Simulation summary

orthorhombic Fe5 Ni1 Pt4 (space group Pmmm, no. 47) was studied in MACE-MPA-0 (machine-learned potential), where its softest optical mode frequency at q = 0 (negative if unstable) equals 44.16 cm-1.

triclinic C₁₀H₁₀Cl₂CdN₆O₂ (space group P1̄, no. 2) was studied in HSE06+D3(BJ), where its theoretical band gap equals 3.84 eV.

Within LDA, cubic silver hexafluoroantimonate (space group Fm3̄m, no. 225) is found to have a theoretical min. direct gap of 1.115 eV.

Y5O7 (space group C2/m) (+4.5% uniaxial strain along [010], other dimensions held) was studied in r²SCAN+SOC, where its electronic DOS in a window of about ±0.4 eV centered on the Fermi energy equals 0.168 states/eV per atom.

Within rev-vdW-DF2, trigonal Nb2 Sn3 Te10 (space group P3̄m1, no. 164) is found to have an atomic volume of 30.0 Å^3/atom.

monoclinic As3 Cu1 Sn2 (space group Cc, no. 9) was studied in PET-OMAD-S (machine-learned potential), where its G_VRH equals 23.48 GPa, its Hill-averaged Young's modulus equals 62.27 GPa, its ν_VRH equals 0.326, its longitudinal sound velocity v_l (polycrystalline) equals 3.973 km s⁻¹, its speed of sound (shear waves, polycrystal) equals 2.019 km s⁻¹ and its Debye temperature from elastic wave velocities equals 229.6 K.

Within EAM (force field), tetragonal Ag4 Mg1 Pd4 (space group I4/mmm, no. 139) (+1.5% biaxial strain in the (110) plane) is found to have an E_strained − E_unstrained of 1.909 meV/atom and a mean in-plane stress (negative in compression) of 1.166 GPa.

Within HSE, cubic Al4 Mg1 O8 Zn1 (space group F4̄3m, no. 216) (at 8 GPa) is found to have a theoretical min. direct gap of 6.768 eV.

Within r²SCAN, Mn3Cr5Fe3Si5 (space group R3m) (-1.5% biaxial strain in the (0001) plane) (remark: doubtful) is found to have a length of lattice vector a of 7.990 angstrom, a length of lattice vector c of 10.04 angstrom, a density of 6.578 g cm⁻³, a mean nearest-neighbour distance of 2.415 angstrom, a smallest first-neighbour distance of silicon of 2.352 angstrom and a largest Si–ligand distance in the first coordination shell of 2.912 angstrom.

Within PBEsol+D3(BJ), trigonal Ga4 S1 Se2 Te1 (space group P3m1, no. 156) is found to have a theoretical min. direct gap of 0.470 eV.

ScCuSe2 (space group R-3m) was studied in vdW-DF-cx, where its atomic volume equals 24.9 Å^3/atom.

Within HSE06+D3, monoclinic C₂H₆Zn (space group P2₁/c, no. 14) is found to have a theoretical min. direct gap of 5.667 eV.

Within PET-OMat-S (machine-learned potential), cubic Ba1 Ge1 Pt1 (space group P2₁3, no. 198) (-1% biaxial strain in the (001) plane) is found to have an E_strained − E_unstrained of 1.033 meV/atom and a mean in-plane stress (negative in compression) of -0.593 GPa.

Within r²SCAN, YAB (YAl₃B₄O₁₂) (space group R32, no. 155) is found to have an atomic volume of 9.0 Å^3/atom. As measured, it has a volume of 9.03 Å³/atom (diffraction).

Within HSE, Pb2BeSnTe4 (space group P2/m) is found to have a theoretical band gap of 0.00 eV.

Within HSE, trigonal Re1 S1 Te3 Ti1 (space group P3m1, no. 156) (remark: doubtful: it includes the strain energy of another functional's geometry) is found to have a ΔE_f of -0.33 eV atom⁻¹.

InNbO4 (space group P2/c) was studied in SevenNet-0 (machine-learned potential), where its ΔE_f equals -2.21 eV atom⁻¹.

rhombohedral Bi2 I1 Te1 (space group R3̄m, no. 166) was studied in r²SCAN+D3(BJ), where its length of lattice vector a equals 4.381 angstrom, its length of lattice vector c equals 55.27 angstrom, its density equals 7.292 g cm⁻³, its mean nearest-neighbour distance equals 3.098 angstrom, its smallest first-neighbour distance of iodine equals 3.277 angstrom and its largest I–ligand distance in the first coordination shell equals 3.277 angstrom. When it is measured, a = 4.38 Å (XRD).

rhombohedral O6 Si3 Sn1 (space group R3, no. 146) (R3 order with 54% unlike pairs) was studied in mBJ, where its theoretical band gap equals 2.08 eV.

tetragonal Ag1 Al3 Pr1 (space group I4mm, no. 107) (-0.75% biaxial strain in the (100) plane) was studied in r²SCAN, where its electronic DOS in a window of about ±0.2 eV centered on the Fermi energy equals 0.822 states/eV per atom, its spin polarisation near the Fermi level equals 60.05 %, its maximum site-projected spin moment equals 2.067 μ_B, its E_strained − E_unstrained equals -5.697 meV/atom and its mean in-plane stress (negative in compression) equals -1.448 GPa.

Ce2MnCuSi4 (space group Amm2) was studied in PET-OMat-S (machine-learned potential) (remark: without LO-TO splitting), where its highest optical phonon frequency at Γ equals 388 cm-1.

Within HSE, a nanosheet of tungsten disulfide (-1% biaxial strain in its plane) is found to have an electron affinity χ of 3.81 eV.

Within GGA-PBEsol, rhombohedral Ag1 Co1 Cu3 (space group R3m, no. 160) (-1% biaxial strain in the (0001) plane) is found to have an electronic DOS in a window of about ±0.2 eV centered on the Fermi energy of 0.567 states/eV per atom, a spin polarisation near the Fermi level of -46.38 %, a maximum site-projected spin moment of 1.565 μ_B, an E_strained − E_unstrained of 2.839 meV/atom and a mean in-plane stress (negative in compression) of -3.490 GPa.

Within GW (G0W0@r²SCAN), Mg2Cd4Se2S3Te (space group Cm) (+1.8% shear strain between [100] and [010]) is found to have a theoretical min. direct gap of 2.205 eV.